DFT results

In (I4/mmm) by r²SCAN -> electron-phonon resistivity at 300 K 10 μΩ·cm; vs experimental value: resistivity 8.37 μΩ cm (body-centred tetragonal, 293 K)
AlNiRuTi (P4mm) by GGA-PBEsol -> electron-phonon resistivity at 300 K 20 μΩ·cm
Hf (Fm-3m) by r²SCAN -> electron-phonon resistivity at 300 K 30 μΩ·cm; vs experimental value: Hf (hcp, P63/mmc): resistivity 35.1 μΩ cm (293 K)
3R-CaSi₂, uniaxial [1-100] strain of +1.2% by GGA-PBEsol -> electron-phonon resistivity at 300 K 34 μΩ·cm; vs experimental value: unstrained CaSi2 (3-layer polytype, R-3m): resistivity 33.2 μΩ cm (polycrystal, 273 K)
Ti (P6/mmm) by r²SCAN -> electron-phonon resistivity at 300 K 57 μΩ·cm; vs experimental value: Ti (hcp, P63/mmc): resistivity 40 μΩ cm (298 K)
hcp Y (P6₃/mmc), (11-20) biaxial strain, ε = -0.75% by r²SCAN -> electron-phonon resistivity at 300 K 59 μΩ·cm; vs experimental value: unstrained Y (P63/mmc): resistivity 57 μΩ cm (298 K)
rock-salt TiC by GGA-PBEsol -> electron-phonon resistivity at 300 K 12 μΩ·cm; vs experimental value: resistivity 60 μΩ cm (NaCl type)
B2 MgAg (Pm-3m), at 15 GPa by GGA-PBEsol -> electron-phonon resistivity at 300 K 3 μΩ·cm; vs experimental value: MgAg (Pm-3m) at ambient pressure: resistivity 4.873 μΩ cm
WC-type NbN (P-6m2), -1% biaxial strain in the (11-20) plane by GGA-PBEsol (remark: doubtful) -> electron-phonon resistivity at 300 K 28 μΩ·cm; vs experimental value: unstrained NbN (phase not stated): resistivity 58 μΩ cm
HfTaN2 (P-6m2) by r²SCAN -> electron-phonon resistivity at 300 K 29 μΩ·cm
hcp Cd (P6₃/mmc), uniaxial [0001] strain of -0.8% by GGA-PBEsol -> electron-phonon resistivity at 300 K 9 μΩ·cm; vs experimental value: unstrained Cd (hcp, P63/mmc): resistivity 7.27 μΩ cm (295 K)
C15 Mo₂Zr (Fd-3m), (001) biaxial strain, ε = +2.4% by GGA-PBEsol -> electron-phonon resistivity at 300 K 14 μΩ·cm
Rh₂CaP₂ (I4/mmm) by GGA-PBEsol -> electron-phonon resistivity at 300 K 55 μΩ·cm
AlNbCP (P3m1) by GGA-PBEsol -> electron-phonon resistivity at 300 K 25 μΩ·cm
Ga₃RhLa (I4mm) by GGA-PBEsol -> electron-phonon resistivity at 300 K 34 μΩ·cm
AlNb₂C MAX phase, (10-10) biaxial strain, ε = -4.5% by GGA-PBEsol -> electron-phonon resistivity at 300 K 14 μΩ·cm; vs experimental value: unstrained AlNb2C (P63/mmc): resistivity 39 μΩ cm (295 K)
α-WC by r²SCAN -> electron-phonon resistivity at 300 K 13 μΩ·cm; vs experimental value: resistivity 19.2 μΩ cm (WC type)
fcc Pd, at p = 8 GPa by GGA-PBEsol -> electron-phonon resistivity at 300 K 7 μΩ·cm; vs experimental value: Pd (Fm-3m) at ambient pressure: resistivity 11 μΩ cm (bulk value)
rock-salt ZrN, (001)-plane biaxial strain: -3%, cell clamped out of plane by GGA-PBEsol -> electron-phonon resistivity at 300 K 9 μΩ·cm; vs experimental value: unstrained ZrN (Fm-3m): resistivity 21.1 μΩ cm (298 K)
Pt (Fm-3m), +2.4% biaxial strain in the (001) plane by GGA-PBEsol -> electron-phonon resistivity at 300 K 9 μΩ·cm; vs experimental value: unstrained Pt (fcc, Fm-3m): resistivity 9.8 μΩ cm (273 K)
hexagonal MoP, at p = 16 GPa by GGA-PBEsol -> electron-phonon resistivity at 300 K 8 μΩ·cm
β1-ZnPd by r²SCAN -> electron-phonon resistivity at 300 K 4 μΩ·cm
shandite-type Sn₂Ni₃S₂, uniaxial [0001] strain of -1.2% by GGA-PBEsol -> electron-phonon resistivity at 300 K 41 μΩ·cm; vs experimental value: unstrained Sn2Ni3S2 (R-3m): resistivity 40 μΩ cm (polycrystal, 98% dense, 300 K, Linseis LSR3-800)
δ-Al₃Pd₂ (P-3m1) by GGA-PBEsol -> electron-phonon resistivity at 300 K 6 μΩ·cm